Formula	Space group	Case	Theory	Remark	Result	expt.
Al₃P₂Sb	P3m1, #156	-	DFT-PBEsol	-	ΘD (elastic) 393.1 K	-
Fe₃BiO₈	R-3m, #166	-	DFT-PBE	doubtful	density of states N(E) averaged over approximately EF ± 0.4 eV 0.640 states/eV per atom; DOS spin polarization near EF -88.81 %	-
Y4InN5	R-3m	-	DFT-PBEsol	doubtful	average ε∞ 10.29; static refractive index n(0) averaged over directions 3.208	-
LaBiAl₂O₆	I-42m, #121	at 1.5 GPa	LDA (VWN)	-	calculated band gap 2.50 eV	-
YSc₃O₆	R3, #146	+1.6% uniaxial strain along [0001]	DFT-PBE	doubtful	directionally averaged hole effective mass (harmonic mean) 1.994 m_e	-
Ruddlesden-Popper Sr₂TiO₄	I4/mmm, #139	at 2 GPa	DFT-PBEsol	-	volume per atom 13.2 Å³/atom	Sr2TiO4 (I4/mmm) at ambient pressure: volume 13.58 Å³/atom (diffraction)
Mg2SnGeN4	Pc	-	DFT-PBEsol	-	average electron effective mass 0.20 m_e	-
TiTaGe2	Cmmm	at 5 GPa	DFT-PBE	doubtful	average electron speed at the Fermi level 4.358 10⁵ m/s	-